HfZr2Ti3N6 (hafnium zirconium titanium nitride) [C2/m, no. 12]; HISS; calculated band gap: 0.00 eV
WPtAu intermetallic [P4/nmm, no. 129]; HISS; calculated band gap: 0.00 eV
ordered In1.5Al0.5P [Ibam, no. 72]; DFT (r2SCAN); calculated band gap: 0.00 eV
GaAlBP3 [Imm2, no. 44], using the GaAlBAs3 cell parameters; hybrid DFT (HSE06); calculated band gap: 1.76 eV
Co3Al2Ge2 (cobalt aluminum germanide) [Immm, no. 71], +1% (100) biaxial strain, out-of-plane dimension fixed; AM05; calculated band gap: 0.00 eV
Ti2RuSi2 (titanium ruthenium silicide) [C2/m, no. 12]; TM; calculated band gap: 0.00 eV
YRh2NiB (yttrium rhodium nickel boride) [P4/mmm, no. 123], ε = +2% along [100], all other strain components zero; hybrid DFT (HSE06); calculated band gap: 0.00 eV
hexagonal Ga2S3 [P61], -1% biaxial strain in the (0001) plane; DD-r²SCANH; calculated band gap: 3.51 eV [lab value: unstrained Ga2S3 (Cc): band gap = 3.2 eV]
Si4C3Ge [P-43m, no. 215]; r²SCAN+D3(BJ); calculated band gap: 0.00 eV
Zn2NiSi (zinc nickel silicide) [P63/mmc, no. 194]; DFT-PBEsol; calculated band gap: 0.00 eV
Sr2TiSnO6 (strontium titanium tin oxide) [I4/m, no. 87]; hybrid DFT (HSE06); calculated band gap: 4.79 eV
Na4HF3 [Pm-3m, no. 221]; DFT (LDA); calculated band gap: 4.97 eV
ordered Zn0.5Hg0.5Te [P3m1, no. 156], +3% (11-20) biaxial strain, out-of-plane dimension fixed; hybrid DFT (HSE06); calculated band gap: 0.41 eV
IrRh [P4/mmm]; HISS; calculated band gap: 0.00 eV
LaScNi2Sn2 intermetallic [P-3m1, no. 164]; HISS; calculated band gap: 0.00 eV
wurtzite gallium phosphide [P63mc, no. 186]; DFT-PBEsol; calculated band gap: 1.29 eV [lab value: GaP (wurtzite, P63mc): band gap = 2.13 eV (nanostructure, 4 K)]
Li2MgSnSe4 [I-4]; DD-r²SCANH; calculated band gap: 3.49 eV [lab value: Li2MgSnSe4 (orthorhombic): band gap = 2.62 eV]
BaCdPt2In intermetallic [F222, no. 22]; OFR2; calculated band gap: 0.00 eV
RbLiZnO2 (rubidium lithium zinc oxide) [I-4m2, no. 119]; SCAN0; calculated band gap: 4.96 eV
Cd2GeSe4 [I-4, no. 82]; RS-DDH; calculated band gap: 1.96 eV
PtAu [R-3m], on the lattice of PtPd; DFT (LDA); calculated band gap: 0.00 eV [lab value: unstrained Au0.5Pt0.5 (alloy): band gap = 0 eV (metallic, no gap)]
Li2CdSnS3Se [Cm, no. 8]; evGW0@r²SCAN; calculated band gap: 3.34 eV
ordered KMgP0.5Sb0.5 [P4mm, no. 99]; hybrid DFT (HSE06); calculated band gap: 1.90 eV
SrCuSeF [P4/nmm, no. 129]; hybrid DFT (HSE06); calculated band gap: 2.51 eV [lab value: SrCuSeF (P4/nmm): optical gap = 2.8 eV (at an unstated temperature, by optical transmission, on a film)]
Sc2AgC (scandium silver carbide) [R-3m, no. 166]; hybrid DFT (HSE06); calculated band gap: 0.00 eV
MoCu2 intermetallic [Cmcm, no. 63], using the TiCu2 cell parameters; PBEsol+DMFT; calculated band gap: 0.00 eV
Ti4CuInN2 (titanium copper indium nitride) [P-6m2, no. 187]; hybrid DFT (HSE06); calculated band gap: 0.00 eV
rutile tin dioxide [P42/mnm, no. 136], ε_biax = +2.4% in the (110) plane; EV93; calculated band gap: 1.03 eV [lab value: unstrained SnO2 (rutile, P42/mnm): band gap = 3.5 eV]
GaN [R3m], at 5 GPa; hybrid DFT (HSE06); calculated band gap: 3.26 eV [lab value: GaN (2H, P63mc) at ambient pressure: band gap = 3.39 eV (direct)]
B2PAs [P-4m2, no. 115], pressurized to 12 GPa; DFT (LDA); calculated band gap: 0.87 eV
Y3AuAg2 intermetallic [P-3m1, no. 164]; DFT-PBEsol; calculated band gap: 0.00 eV
magnesium cyanamide (MgCN2) [R-3m, no. 166]; DD-r²SCANH; calculated band gap: 6.56 eV